First-principles data

| Compound | Symmetry | Case | experimental value | Functional | Remark | Result |
|---|---|---|---|---|---|---|
| HgZn3Te4 | Pmm2, no. 25 | - | - | optB88-vdW | - | direction-averaged hole mass m_h (harmonic mean) 0.115 mₑ |
| wolframite-type MgMoO4 | P2/c | at 4 GPa | MgMoO4 (C2/m): optical gap = 4.97 eV (the energy at which the edge's Urbach tails converge, from 100 to 500 K, by optical absorption, on a single crystal) | HSE06 hybrid DFT | - | computed E_gap 4.10 eV |
| zinc-blende gallium arsenide | - | +3% uniaxial strain parallel to [001] | unstrained GaAs (F-43m): volume = 22.59 Å³/atom (diffraction) | WC | - | volume 23.3 Å3/atom |
| Ti5Ir | Cmmm, no. 65 | - | - | DFT (PBEsol) | - | volume 15.7 Å3/atom |
| LuAgO | P4/nmm, no. 129 | - | - | DFT (PBEsol) | - | average DOS within approximately ±0.2 eV of the Fermi level 0.178 states/eV per atom |
| YGe2 | P6/mmm, no. 191 | keeping the YSi2 lattice | - | DFT (PBEsol) | - | average DOS within approximately ±0.2 eV of the Fermi level 0.535 states/eV per atom; mean Fermi speed 7.113 10⁵ m/s |
| Ga4In2PSb5 | P3m1, no. 156 | - | - | r2SCAN meta-GGA | without LO-TO splitting | highest optical phonon frequency at Γ 342 cm^-1 |
| LiNaAl2S4 | I-4, no. 82 | keeping the LiAgAl2S4 lattice | - | HSE06 hybrid DFT | - | computed E_gap 4.77 eV |
| ZrHf2S2Se4 | P3m1 | - | - | rVV10 | - | lowest optical phonon frequency at Γ (imaginary shown as negative) 18.29 cm^-1 |
| MgSc2Au | P4/mmm, no. 123 | - | - | DFT (PBEsol) | - | orientation-averaged ρλ product 12.40 10⁻¹⁶ Ω m²; ρ_0λ within the basal plane 10.69 10⁻¹⁶ Ω m²; ρλ figure of merit for c-axis transport 18.28 10⁻¹⁶ Ω m²; Poisson's ratio from the Hill-averaged bulk and shear moduli 0.285; aggregate compressional wave velocity V_P 4.357 km s⁻¹; S-wave velocity of the polycrystalline material 2.390 km s⁻¹ |
| Sc6Sn2C | P-3m1 | on the lattice of Sc6Sn2O | - | r2SCAN-L | - | average DOS within approximately ±0.2 eV of the Fermi level 1.219 states/eV per atom |
| Mg3ZrIr4 | P4/mmm, no. 123 | - | - | LAK | - | average DOS within approximately ±0.2 eV of the Fermi level 0.339 states/eV per atom |